In the lab, HfO2 (P21/c) shows a bulk modulus of 195 GPa (X-ray diffraction under pressure). At the DFT (LDA) level, monoclinic HfO$_2$ shows a bulk modulus B$_0$ of 202 GPa.
At the DFT (r2SCAN) level, Y5P4Se (Immm) shows a net magnetization of 0.00 μ_B/atom.
According to r2SCAN+D4, B15 Ga1 Se16 (Cm) has a density of 4.62 g/cc and a formation energy ΔE$_{cp}$ relative to the most competing phases of 53 meV atom⁻¹.
According to r2SCAN, with faces that a learned potential relaxed and DFT didn't, P1 Tb1 Ti1 (P4/nmm) has a formation energy of a 5 nm nanoparticle from MLIP-relaxed slabs (no DFT relaxation) of -0.987 eV per atom.
At the DFT (r2SCAN) level, Heusler Ni$_2$NbGa (110) (Fm$\bar{3}$m) shows a r²SCAN adsorption energy of F of -1.975 eV.
At the DFT (r2SCAN) level, Ag2 Cu1 Mg1 (I4/mmm) shows a bulk modulus B$_0$ of 95 GPa.
At the DFT (r2SCAN) level, ScMg2Pt (Cmcm) shows a bulk modulus B$_0$ of 80 GPa.
According to DFT (r2SCAN), Al3 Gd2 (R$\bar{3}$m) has a maximum on-site magnetic moment of 7.43 μ_B, a net magnetization of 0.00 T, an abs((N_↑ − N_↓)/(N_↑ + N_↓)) at E$_F$ of 0.00 % and an energy by which FM order is favored over the best competing order of -10 meV per magnetic atom.
At the r2SCAN+rVV10 level, Cu1 Te1 Tl1 (P$\bar{6}$m2) shows a bulk modulus B$_0$ of 41 GPa.
At the DFT (r2SCAN) level, C25 Hf5 N1 Zr20 (I4) (nonmagnetic calculation) shows a density of 7.65 g/cc, a cohesive energy per atom of 7.64 eV per atom and a total density of states (TDOS) at E$_F$ of 0.193 per eV per atom.
According to DFT-PBEsol, HgSnBi2 (Pmmn) has a volume per atom of 28.6 A^3/atom.
According to hybrid DFT (HSE06), Cu2ZnGeTe2Se2 (C2) has a net magnetization of 0.00 μ_B/atom.